Computed values

crystal  symmetry  case  functional  average volume per atom [Å³ per atom]  observed
VGaF₆ (vanadium gallium fluoride)  R3̄  +1.5% biaxial strain in the (0001) plane  DFT (r2SCAN)  12.3  -
Ta-Mo-Pt-Ni compound TaMoPtNi  Pmmm  -  DFT-LDA  14.1  -
Pd-In compound Pd₂In₃  P3̄m1  -2.4% uniaxial strain along [0001]  hybrid DFT (HSE06)  19.8  -
YScV2O8  I-4  -  AM05  11.1  -
IrPd5As  P4/mmm  -  DFT (PBEsol)  15.2  -
FeSi-type PdAl  -  +2% biaxial strain in the (001) plane  MEAM (force field)  13.8  -
Ta-Mn-Ru compound TaMn₄Ru  F4̄3m  -2% biaxial strain in the (111) plane  HISS  11.7  -
La-In-Ga compound La₃In₂Ga  P3̄m1  +1.5% uniaxial strain along [11-20]  hybrid DFT (HSE06)  29.8  -
Cu₂InN (copper indium nitride)  R3̄m  -  HSE03  13.9  -
In2SiS  R-3m  -  HSE03  21.8  -
AuRhO₂ (gold rhodium oxide)  P6₃/mmc  -  MACE-MPA-0 (machine-learned potential)  13.1  -
zinc-blende HgSe  F-43m  -1% biaxial strain in the (111) plane  WC  28.8  unstrained HgSe (F-43m): volume = 27.98 Å³/atom (diffraction)